First-principles data

formula	symmetry	case	observed	method	remark	result
orthorhombic ThVB$_4$	Cmmm	-	-	GGA-PBEsol	-	mean density of states in a window of roughly ±0.4 eV centred on E$_F$ 0.268 states/eV per atom; modulus of rigidity (Hill average) 193.3 GPa; aggregate Young's modulus Y (VRH) 450.9 GPa; Poisson's ratio from the Hill-averaged bulk and shear moduli 0.166; longitudinal sound velocity v$_l$ (polycrystalline) 7.565 km s⁻¹; polycrystalline transverse sound velocity 4.787 km s⁻¹
rhombohedral W$_6$Cr$_7$	R$\bar{3}$m	biaxially strained by +1.5% in the (0001) plane, cell otherwise fixed	-	SCAN	doubtful: the average over energy may be far from the value at the Fermi level itself, and can even change the other way	mean density of states in a window of roughly ±0.4 eV centred on E$_F$ 1.000 states/eV per atom
CuAu-type NiPt	-	ferromagnetic (100) planes stacked antiferromagnetically	Ni0.5Pt0.5 (alloy, Fm-3m): ordered moment 0.28 μB (for Ni, magnetic diffuse neutron scattering)	GGA-PBEsol	-	mean density of states in a window of roughly ±0.4 eV centred on E$_F$ 1.721 states/eV per atom; highest spin magnetic moment among all atomic sites 0.000 μB; E − E(FM start) 16.56 meV per Ni atom
cubic NiRu$_3$Si$_8$	Pm$\bar{3}$m	-	-	GGA-PBEsol	-	mean density of states in a window of roughly ±0.4 eV centred on E$_F$ 0.471 states/eV per atom
monoclinic AgS	C2/c	-	-	GGA-PBEsol	-	mean density of states in a window of roughly ±0.4 eV centred on E$_F$ 0.377 states/eV per atom
monoclinic W$_2$SeTe$_3$	Pm	uniaxial strain ∥ [010]: -1.5%	-	rev-vdW-DF2	-	mean density of states in a window of roughly ±0.4 eV centred on E$_F$ 0.275 states/eV per atom; strain energy 2.034 meV/atom; uniaxial normal stress (compression negative) -1.675 GPa
HfNbTi2O8	Cmm2	-2% uniaxial strain along [100]	-	GGA-PBEsol	-	mean density of states in a window of roughly ±0.4 eV centred on E$_F$ 0.343 states/eV per atom; spin polarization P close to the Fermi level 42.47 %; highest spin magnetic moment among all atomic sites 0.312 μB; strain energy 6.121 meV/atom; uniaxial normal stress (compression negative) -8.543 GPa
monoclinic Zr$_4$GeAs$_7$	Pm	-	-	LDA	-	mean density of states in a window of roughly ±0.4 eV centred on E$_F$ 0.240 states/eV per atom
Al4Hf3C6	R-3m	+1.5% biaxial strain in the (0001) plane	-	GGA-PBE	-	mean density of states in a window of roughly ±0.4 eV centred on E$_F$ 0.144 states/eV per atom
monoclinic CrGa$_4$	C2/m	-	-	r²SCAN	-	mean density of states in a window of roughly ±0.4 eV centred on E$_F$ 0.417 states/eV per atom; highest spin magnetic moment among all atomic sites 3.387 μB
monoclinic CaLa$_2$NbO$_6$	P2$_1$/c	keeping the CaLa$_2$TiO$_6$ lattice	-	GGA-PBE	doubtful	mean density of states in a window of roughly ±0.4 eV centred on E$_F$ 0.416 states/eV per atom
monoclinic NbMo$_3$S$_7$Se	Pm	ε$_{biax}$ = +1.5% in the (001) plane	-	r2SCAN+D3(BJ)	-	mean density of states in a window of roughly ±0.4 eV centred on E$_F$ 0.267 states/eV per atom; strain energy 6.457 meV/atom; mean biaxial stress (tension positive) 3.863 GPa
trigonal TiMo$_4$Cr$_3$N$_8$	P3m1	ε$_{biax}$ = -3% in the (0001) plane	-	r²SCAN	-	mean density of states in a window of roughly ±0.4 eV centred on E$_F$ 0.478 states/eV per atom; strain energy 39.48 meV/atom; mean biaxial stress (tension positive) -23.73 GPa
orthorhombic W$_2$MoS$_9$	Cmmm	-	-	GGA-PBE	-	mean density of states in a window of roughly ±0.4 eV centred on E$_F$ 0.618 states/eV per atom
TaWMo2Se8	Pmm2	+3.38% shear strain between [100] and [001]	-	PBE+D3(BJ)	doubtful	mean density of states in a window of roughly ±0.4 eV centred on E$_F$ 0.275 states/eV per atom
monoclinic MnVNP	Cc	-	-	rev-vdW-DF2	doubtful: the average over energy may be far from the value at the Fermi level itself, and can even change the other way	mean density of states in a window of roughly ±0.4 eV centred on E$_F$ 0.787 states/eV per atom